Simulation summary

crystal & space group & system & method & remark & result & experimental value \\
\hline
monoclinic TiPt2PdSi4 & Pm, monoclinic & biaxial ε∥ = -4.5%, (001) plane & r2SCAN & - & V/N 15 Å³/atom & - \\
Sn3Se5S & - & free-standing 2D crystal, biaxially strained in plane by +3% & PBE & doubtful & electron affinity 5.4 eV & - \\
orthorhombic tin monoxide (SnO) & Pmn21, orthorhombic & - & revPBE+D3(BJ) & doubtful: it relaxed to a cell whose proportions differ from the given one's by over 8% & theoretical minimum direct band gap 1.705 eV & SnO (P4/nmm): smallest direct gap 2.5 eV \\
SnGe & C2/m & +4.5% biaxial strain in the (010) plane, other dimensions held & PBE & doubtful & mean magnitude of the group velocity on the Fermi surface 7.787 10⁵ m/s & - \\
trigonal Cd3Be3SSe5 & P3m1, trigonal & biaxial ε∥ = -4.5%, (0001) plane & PBE & - & lattice parameter along the a axis 3.771 angstrom; lattice constant c 20.55 angstrom; ρ_calc 5.191 g/cc; mean nearest-neighbor separation 2.322 angstrom; smallest first-neighbour distance of selenium 2.202 angstrom; maximum first-shell bond length around selenium 2.624 angstrom & - \\
fcc cobalt & - & - & r2SCAN & - & total magnetic moment per atom 1.8 μB per atom & net moment 1.75 μB/atom (extrapolated to 0 K, by extrapolation from cubic alloys) \\
α-cesium perrhenate & - & - & PBE & - & V/N 23 Å³/atom & - \\
trigonal ZrSSe & P3m1, trigonal & - & PBE & doubtful: it includes the strain energy of another functional's geometry & E_f -1.5 eV/atom & - \\
monoclinic LiHgMnF6 & C2/c, monoclinic & - & PBE+U & - & max. atomic spin moment ms 3.840 μ_B & - \\
beta-magnesium chloride & - & biaxial ε∥ = +1.5%, (0001) plane & rVV10 & - & V/N 23 Å³/atom & unstrained MgCl2 (P-3m1): volume 22.68 Å³/atom (diffraction) \\
orthorhombic CoCu3 & Pmmm, orthorhombic & - & SevenNet-l3i5 (machine-learned potential) & - & V/N 12 Å³/atom & - \\
La2FeAlO6 & P4/mmm & - & CHGNet 0.3.0 (machine-learned potential) & - & lowest Γ-point phonon frequency excluding acoustic modes (imaginary reported as negative) -88.99 cm-1 & - \\
rhombohedral Co2Au3 & R-3m, rhombohedral & - & EAM (force field) & - & elastic modulus C44 40.05 GPa; Hill-averaged Poisson ratio 0.385; longitudinal sound velocity vl (polycrystalline) 3.834 km/s; speed of sound (shear waves, polycrystal) 1.659 km/s; Debye temperature from elastic constants 227.5 K & - \\
trigonal InGa2BP4 & P3m1, trigonal & ordered P3m1 structure with 40% unlike-atom pairs & PBE & - & energy difference ΔE with respect to the P3m1 arrangement having 20% dissimilar-atom pairs -0.859 meV atom⁻¹ & - \\
WMo5Cr2N8 & Cm & - & PBEsol & - & V/N 9 Å³/atom & - \\
trigonal Al2AsSb & P3m1, trigonal & - & PBEsol & - & directionally averaged hole effective mass (harmonic mean) 0.243 m_0; GH 31.92 GPa; Young's modulus (Voigt–Reuss–Hill average) 81.52 GPa; elastic modulus C11 107.0 GPa; elastic modulus C12 41.25 GPa & - \\
WTe2 & - & sheet, +0.75% biaxial strain in its plane & LDA & - & directionally averaged hole effective mass (harmonic mean) 0.406 m_0 & - \\
Ba3HfPb2O9 & P4/mmm & - & r2SCAN & - & V/N 15 Å³/atom & - \\
tetragonal thallium metaphosphate (TlPO3) & P-421c, tetragonal & -1% [001] uniaxial strain & PBEsol & - & directionally averaged hole effective mass (harmonic mean) 1.259 m_0; E_strain 0.188 meV atom⁻¹; tension-positive uniaxial stress -0.202 GPa & - \\
HfZrO4 & P-4m2 & - & MACE-MPA-0+D3(BJ) (machine-learned potential) & - & bulk modulus B 188 GPa & - \\
Mn6In2CN & P4/mmm & -1.5% biaxial strain in the (001) plane, other dimensions held & PBEsol & - & total magnetic moment per atom 0.7 μB per atom & - \\
monoclinic Mg3Al2N4 & C2/c, monoclinic & - & PBEsol & - & directionally averaged hole effective mass (harmonic mean) 0.742 m_0 & - \\
Janus SnSSe & P3m1 & - & HSE06 & - & theoretical minimum direct band gap 2.076 eV & - \\
monoclinic TiPtSi2 & Pm, monoclinic & +3% [100] uniaxial strain & optB88-vdW & - & density of states within about 0.4 eV of the Fermi energy 0.627 states/eV per atom & - \\